First-principles data

At the PBEsol level, manganese distannide (MnSn₂) (space group I4/mcm, No. 140) (+2.4% uniaxial deformation along [001], cell otherwise fixed) shows a total energy per atom referenced to zero strain of 6.011 meV per atom and a σ_uniaxial (tensile > 0) of 4.140 GPa. At the DD-RSH-CAM level, C₈H₂F₄O₄ (space group C2/m, No. 12) (at 4.5 GPa) shows a calculated lowest direct band-gap energy E_dir of 7.349 eV. According to r2SCAN, CrPt3 (space group I4/mmm) has an average volume per atom of 15 Å^3/atom. In experiments on CrPt3 (Pm-3m), the volume is 14.52 Å³/atom (diffraction). At the HSE06+D3 level, CS2 (space group Cmce) (at 2 GPa) shows a first-shell S bond distance (max.) of 1.540 Å and a relative change in volume ΔV/V_0 of -22.44 %. At the GW (G0W0 from PBE) level, RbBrCl2 (space group R-3m) (-2% biaxial strain in the (0001) plane) shows a calculated band gap of 5.0 eV. According to PET-OMat-S (machine-learned potential), InGa2AuP4 (space group P-42m) (remark: without LO-TO splitting) has a maximum zone-center phonon frequency (no LO-TO splitting) of 337 cm^-1. According to MACE-MPA-0 (machine-learned potential), Zr8Co3Cu (space group C222) has an average volume per atom of 19 Å^3/atom. According to LDA, intermetallic Co₇Ir (space group P4/mmm, No. 123) (remark: doubtful: it includes the strain energy of another functional's geometry) has an enthalpy of formation of 0.2 eV atom⁻¹. According to r²SCAN+rVV10, C10H4N4S4 (space group P21/c) (at 6 GPa) has an average volume per atom of 10 Å^3/atom. Measurements on C10H4N4S4 (P21/c) at ambient pressure find a volume of 13.06 Å³/atom (291 K, diffraction). At the PBEsol level, RuAl2 (space group I4/mmm) (-2% uniaxial strain along [110]) shows a total energy per atom referenced to zero strain of 5.393 meV per atom and a σ_uniaxial (tensile > 0) of -6.292 GPa. At the r2SCAN level, Ag₂HfCl₆ (silver hafnium chloride) (space group R-3, No. 148) (remark: doubtful: it includes the strain energy of another functional's geometry) shows an enthalpy of formation of -1.5 eV atom⁻¹. At the HSE06 level, HfAlS₂ (hafnium aluminum sulfide) (space group R-3m, No. 166) shows a D(E) averaged from about 0.2 eV below to about 0.2 eV above E_F of 0.325 states/eV per atom. According to r2SCAN, Y5P4S (space group Immm) (remark: without LO-TO splitting) has a maximum zone-center phonon frequency (no LO-TO splitting) of 311 cm^-1. At the r2SCAN level, Sr2Pt4SnGeSi2 (space group P-4m2) (at 8 GPa) shows a D(E) averaged from about 0.2 eV below to about 0.2 eV above E_F of 0.377 states/eV per atom. At the rigid-ion Morse (force field) level, zirconium germanate (ZrGeO₄) (space group R-3m, No. 166) (remark: without LO-TO splitting) shows a maximum zone-center phonon frequency (no LO-TO splitting) of 742 cm^-1. In experiments on ZrGeO4 (I41/a), the highest zone-centre phonon is 802 cm⁻¹ (powder, Raman spectroscopy). According to WC, Nb₂VN₃ (niobium vanadium nitride) (space group R32, No. 155) (+2.4% strain applied along the [1-100] axis) has a D(E) averaged from about 0.2 eV below to about 0.2 eV above E_F of 0.141 states/eV per atom. At the HSE06 level, Ba2LaNbO6 (space group C2/m) (+1.5% uniaxial strain along [010]) shows a first-shell Nb bond distance (max.) of 2.000 Å and a mean ε_trans of -0.420 %. At the HSE06 level, gallium niobate (GaNbO₄) (space group C2/m, No. 12) shows a calculated lowest direct band-gap energy E_dir of 5.426 eV. According to LDA, VBr₂I (space group Ama2, No. 40) (ferromagnetic alignment) has an average volume per atom of 27 Å^3/atom. According to LDA, sulfur dioxide (SO₂) (space group Aea2, No. 41) (at 1.5 GPa) has an average volume per atom of 13 Å^3/atom. In the lab, SO2 (Aea2) at ambient pressure shows a volume of 18.45 Å³/atom (143 K, diffraction). At the HSE12 level, Ta2CoCu (space group I4/mmm) shows an average volume per atom of 14 Å^3/atom. According to PET-OMAD-S (machine-learned potential), PbGe₁₃Si₂ (space group P3m1, No. 156) has a bulk modulus B of 61 GPa. According to r²SCAN-L, TaNb₂WTe₈ (tantalum niobium tungsten telluride) (space group Imm2, No. 44) has a D(E) averaged from about 0.4 eV below to about 0.4 eV above E_F of 0.636 states/eV per atom. At the SevenNet-l3i5 (machine-learned potential) level, MnRuSi (manganese ruthenium silicide) (space group Cm, No. 8) shows an enthalpy of formation of -0.4 eV atom⁻¹.